Crystal	Space group	System	Functional	Calculated E_gap [eV]	experiment
triclinic Zn₄CdMg₃Si₆As₁₂S₂	#1	-	r²SCANh	2.30	-
tetragonal sodium aluminate	#122	-	r2SCAN	4.87	-
tetragonal yttrium pyrogermanate	-	-	HSE06	5.87	-
half-Heusler SnIrTa	-	start: r²SCAN	GW (G0W0@r²SCAN)	1.27	optical gap = 2.4 eV (diffuse reflectance)
tetragonal In₂CdSiP₄	#121	-	HSE06	2.06	-
Sr2Bi2O5	P21/m	-	DD-r²SCANH with spin-orbit coupling	4.05	-
CsZnVO4·H2O	P1	-	DD-RSH-CAM with spin-orbit coupling	7.63	-
monoclinic Al₄BeS₇	#9	-	DD-RSH-CAM	5.20	-